Computed values

## Ni5GaP [P4/mmm, #123], +1.6% biaxial strain in the (100) plane
DFT (LDA) results
volume: 11.0 Å³/atom

## RuAl2B2 [P4/mbm]
DFT-PBEsol results
volume: 10.3 Å³/atom

## Sc2TiO5 [Cmcm, #63], +2.4% biaxial strain in the (001) plane
DFT-PBEsol results
volume: 12.8 Å³/atom

## Cs4RbLiO2Se [P4/mmm, #123]
hybrid DFT (HSE06) results
volume: 35.2 Å³/atom

## ScBi3Sb2Te9 [P3m1, #156], +0.5% uniaxial strain along [11-20]
r2SCAN+D3(BJ) results
volume: 33.5 Å³/atom

## Zn2Ni12CuAg [Cmmm, #65], -2.25% biaxial strain in the (001) plane
DFT-PBEsol results
volume: 10.8 Å³/atom

## Ca5Ga4Sn [P4/mmm]
r2SCAN+rVV10 results
volume: 24.7 Å³/atom

## B2 NiMn, -0.5% biaxial strain in the (001) plane
OFR2 results
volume: 12.1 Å³/atom
expt.: unstrained NiMn (Pm-3m): volume 13.23 Å³/atom (diffraction)

## Ag2S3 [Fdd2, #43]
DFT (r2SCAN) results
volume: 23.6 Å³/atom

## NbVFe6 [P-6m2, #187]
DFT (r2SCAN) results
remark: doubtful: it relaxed to a cell whose proportions differ from the given one's by over 8%
volume: 12.8 Å³/atom

## CsCl-type strontium selenide
DFT-PBEsol results
volume: 26.5 Å³/atom
expt.: SrSe (Fm-3m): volume 30.23 Å³/atom (diffraction)

## CaSn2Te3 [P-3m1, #164]
PET-OMat-S (machine-learned potential) results
volume: 33.2 Å³/atom

## Pd6AuCu [P4/mmm, #123], -2.4% uniaxial strain along [001]
DFT-PBEsol results
volume: 14.4 Å³/atom

## Bi2OS2 [P4/nmm, #129], -2.25% biaxial strain in the (001) plane
rev-vdW-DF2 results
volume: 21.5 Å³/atom

## C4H2N2S4 [P21/c], at 4.5 GPa
rVV10 results
volume: 12.4 Å³/atom

## Sc2MnZn [Cmmm], spins parallel
DFT-PBEsol results
volume: 17.0 Å³/atom

## Ni3AgInBi [P-6m2, #187]
HISS+SOC results
volume: 15.9 Å³/atom

## Ta3NbMo2 [I4/mmm, #139], -0.5% biaxial strain in the (001) plane
SG4 results
volume: 16.7 Å³/atom

## Sr2In6Si [P-3m1]
r2SCAN+rVV10+SOC results
volume: 26.6 Å³/atom

## Sc3C2 [R-3m, #166], at 5 GPa
DFT (r2SCAN) results
volume: 15.9 Å³/atom

## Zr3MoSe2Te6 [P2/m, #10]
r2SCAN+rVV10 results
volume: 28.3 Å³/atom

## Pb3Si3N8 [P-6, #174]
DFT-PBEsol results
volume: 13.7 Å³/atom

## Li2AlGaSSe3 [P1, #1]
MACE-MPA-0 (machine-learned potential) results
volume: 22.9 Å³/atom

## TaNi2Al5 [I4/mmm], at 6 GPa
vdW-DF3-opt1 results
volume: 13.2 Å³/atom

## Pb7Se3Te4 [R3m, #160]
MACE-MPA-0 (machine-learned potential) results
volume: 33.1 Å³/atom

## Mg3ZnHf4Co6 [Pm, #6]
vdW-DF2 results
volume: 16.9 Å³/atom

## ZnSnSi2O6 [R-3]
rev-vdW-DF2 results
volume: 12.7 Å³/atom

## BaCuAs [I41md, #109]
DFT (r2SCAN) results
volume: 24.9 Å³/atom

## Sr6ZnAl [Pmmm, #47]
DFT-PBEsol results
volume: 40.0 Å³/atom

## Cu3Au-type PdCu3, -3% uniaxial strain along [111]
PET-OMat-S (machine-learned potential) results
volume: 12.6 Å³/atom
expt.: unstrained PdCu3 (Pm-3m): volume 12.56 Å³/atom (diffraction)

## chalcopyrite copper aluminum ditelluride, +3% biaxial strain in the (001) plane
DFT-PBEsol results
volume: 27.5 Å³/atom

## B2 LuZn [Pm-3m, #221], -2.4% biaxial strain in the (001) plane
DFT (r2SCAN) results
volume: 20.3 Å³/atom
expt.: unstrained LuZn (Pm-3m): volume 21.27 Å³/atom (diffraction)